According to HSE06, a 2D form of MoSSe (uniaxially strained by +3.6% along a shortest lattice vector) has a calculated electronic band gap of 1.77 eV.

According to HSE06, CaCl2 (calcium dichloride) (space group Fm-3m) (lattice parameters set to SrCl2 values) has a calculated electronic band gap of 5.82 eV. Measurements on unstrained CaCl2 (Pnnm) find a band gap of 10.5 eV (single crystal, XPS and quantum yield).

According to GLLB-SC, MgB2ZrO6 (space group R-3) ((0001) biaxial strain, ε = -2.25%) has a calculated electronic band gap of 7.73 eV.

According to GW (G0W0@PBE), wurtzite GaN (space group P63mc) (+1.5% biaxial strain in the (0001) plane) has a calculated electronic band gap of 2.58 eV. When unstrained GaN (2H, P63mc) is measured, the band gap is 3.4 eV.

At the PBEsol level, L10 FeNi (space group P4/mmm) ([001] axis strained uniaxially by +1.5%) shows a calculated electronic band gap of 0.00 eV.

At the LDA (VWN) level, cinnabar (mercury(II) sulfide) shows a calculated electronic band gap of 1.08 eV. When HgS (P3221) is measured, the band gap is 2.0 eV (α (cinnabar, hexagonal)).

At the r2SCAN+rVV10 level, PtSSe (space group C2/m) (biaxially strained by -2.4% in the (001) plane, cell otherwise fixed) shows a calculated electronic band gap of 0.00 eV.

According to HSE06, ordered Sn0.5Si0.5O2 (space group C2) (under 3 GPa pressure) has a calculated electronic band gap of 4.84 eV.

According to PBE0@PBE, a sheet of AlBSb2 has a calculated electronic band gap of 1.97 eV.

According to HSE06@PBE, In6WO12 (space group R-3) (-0.5% uniaxial strain along [1-100]) has a calculated electronic band gap of 3.59 eV.

At the HSE06@PBE level, MgZn5O6 (space group R3) shows a calculated electronic band gap of 2.98 eV.

According to HSE06@PBE, InNbC2 (space group P63mc) (-1.5% biaxial strain in the (0001) plane) has a calculated electronic band gap of 1.20 eV.

According to HSE06, BP (boron monophosphide) (space group P6_3/mmc) has a calculated electronic band gap of 0.00 eV. Experimentally, BP (sphalerite) has a band gap of 2.1 eV (298 K, approximate).

At the HSE06@PBE level, 2H-SiC (space group P63mc) (-1% biaxial strain in the (0001) plane) shows a calculated electronic band gap of 3.08 eV. Experimentally, unstrained SiC (2H, P63mc) has a band gap of 3.33 eV (indirect, exciton gap).

According to SCAN, SnSi5 (space group I-4m2) ([100] axis strained uniaxially by -1.2%) has a calculated electronic band gap of 0.43 eV.

According to HSE06@PBE, cubic perovskite lanthanum aluminium oxide (biaxially strained by +3% in the (110) plane, cell otherwise fixed) has a calculated electronic band gap of 4.86 eV. When unstrained LaAlO3 (R-3c) is measured, the band gap is 5.6 eV (single crystal, optical measurement).

At the LDA level, ordered Si0.25Ge0.75 (space group P-6m2) ([1-100] axis strained uniaxially by +2%) (remark: doubtful: so small a gap may close between the k-points) shows a calculated electronic band gap of 0.07 eV.

According to mBJ, ordered Sn0.25Ge0.25Si0.5O2 (space group Immm) (under 9 GPa pressure) has a calculated electronic band gap of 4.60 eV.

At the GW (G0W0@PBE) level, InS (indium(II) sulfide) (space group P-6m2) (lattice parameters set to InSe values) shows a calculated electronic band gap of 0.97 eV. As measured, unstrained InS (orthorhombic, Pnnm) has a band gap of 1.9 eV.

According to HSE06, ordered In0.5Al0.5Sb (space group P3m1) ([11-20] axis strained uniaxially by +1%) has a calculated electronic band gap of 0.87 eV.

According to HSEsol, rutile (titanium(IV) oxide) ((001) biaxial strain, ε = -0.75%) has a calculated electronic band gap of 3.36 eV. In the lab, unstrained TiO2 (rutile, P42/mnm) shows a band gap of 3.0 eV (bulk).

At the LDA (VWN) level, Sn2CuAg (space group Pmm2) (lattice parameters set to AgCuAl2 values) shows a calculated electronic band gap of 0.00 eV.

According to HSE06, Ti2Pt2SiGe (space group P-4m2) (-1.2% uniaxial strain along [100]) has a calculated electronic band gap of 1.61 eV.

According to PBE0, TiGe2O6 (space group C2) (+1.5% biaxial strain in the (001) plane) has a calculated electronic band gap of 6.76 eV.

According to PBE+D3(BJ), ordered IrCl0.5Br2.5 (space group Amm2) has a calculated electronic band gap of 1.16 eV.

According to GW (G0W0@PBEsol), 4H-Si (space group P63/mmc) has a calculated electronic band gap of 1.04 eV. In experiments on Si (cubic, Fd-3m), the band gap is 1.12 eV (298 K).

At the HSE06@PBE level, ordered Mg0.5Zn0.5O (space group P3m1) ([11-20] axis strained uniaxially by -1.6%) shows a calculated electronic band gap of 3.43 eV. Experimentally, Mg0.5Zn0.5O (alloy) has a band gap of 4.5 eV (film, metastable solid solution).

According to PBE, Rb2HCl (space group P4/mbm) has a calculated electronic band gap of 3.30 eV.

According to HSE06@PBE, InAl5As6 (space group P31m) has a calculated electronic band gap of 2.22 eV.

At the LDA level, Ti2ZrGeO8 (space group P2) shows a calculated electronic band gap of 2.67 eV.

At the revTPSS level, ordered W0.6Mo0.4Si2 (space group C2/m) shows a calculated electronic band gap of 0.00 eV.

According to GW (G0W0@PBE), LiH (space group Fm-3m) (+1.5% uniaxial strain along [110]) has a calculated electronic band gap of 4.74 eV.